Simulation summary

According to SevenNet-l3i5 (machine-learned potential), Mg2LuTaO6 (magnesium lutetium tantalum oxide) (P4/mmm) (remark: without LO-TO splitting) has a highest-frequency Γ mode without LO–TO splitting of 820 cm^-1.
At the r2SCAN+SOC level, tetragonal perovskite barium titanate shows a V/N of 12.9 Å³/atom. In experiments on it, the volume is 12.85 Å³/atom (diffraction).
At the GFN1-xTB (tight binding) level, In4AsN3 (P-43m) (+0.75% uniaxial strain along [001]) shows a total energy per atom referenced to zero strain of 0.166 meV per atom and a σ_uniaxial (tensile > 0) of 0.392 GPa.
At the PBE0@PBE level, orthorhombic InS (Pnnm) (at 2 GPa) shows a theoretical band gap of 1.64 eV. Experiment gives InS (orthorhombic, Pnnm) at ambient pressure a band gap of 1.9 eV.
According to DFT (PBEsol), Na2CoGaO4 (C2/m) (+0.8% uniaxial strain along [010]) has a wavenumber of the lowest-lying optical phonon at the Brillouin zone centre (negative if imaginary) of 177.6 cm^-1.
According to r2SCAN meta-GGA, LiBiO2 (R-3m) has a theoretical E_g^dir of 1.843 eV.
At the DFT (PBE) level, W3MoB8 (P3m1) (-0.8% uniaxial strain along [0001]) shows a mean lateral strain ε_lat of 0.186 %.
According to SevenNet-l3i5 (machine-learned potential), ZrNbO4 (zirconium niobium oxide) (P2_1/m) has a heat of formation of -2.79 eV per atom.
At the PBE+D3 level, Al2PSb (P-4m2) (+1.2% uniaxial strain along [100]) shows a total energy per atom referenced to zero strain of 1.041 meV per atom and a σ_uniaxial (tensile > 0) of 1.142 GPa.
At the DFT (PBEsol) level, rocksalt lanthanum phosphide (Fm-3m) (remark: without LO-TO splitting) shows a highest-frequency Γ mode without LO–TO splitting of 169 cm^-1.
At the DFT (PBE) level, intermetallic Ho6Mn6CoAl16 (Fm-3m) shows a cell length a of 12.59 angstrom.
According to MACE-MPA-0 (machine-learned potential), MnAsS (Pnma) (remark: not the ground state) has a V/N of 20.8 Å³/atom.
At the SCAN level, HfO2 (P6222) shows a theoretical band gap of 4.89 eV. In experiments on HfO2 (phase not stated), the band gap is 5.8 eV (approximate).
At the HSE06@PBE level, tin disulfide (I-42d) (-1.2% biaxial strain in the (001) plane) shows a theoretical E_g^dir of 2.832 eV. Measurements on unstrained SnS2 (CdI2 type, P-3m1) find a smallest direct gap of 2.88 eV (single crystal, forbidden direct transitions, optical absorption).
According to r2SCAN meta-GGA, GaAlSb2 (gallium aluminum antimonide) (Cm) (-1.5% uniaxial strain along [010]) has a longest Ga bond length in the first coordination shell of 2.661 angstrom and a mean lateral strain ε_lat of 0.350 %.
At the HSEsol level, In3AlAs4 (indium aluminum arsenide) (P3m1) shows a theoretical band gap of 0.81 eV.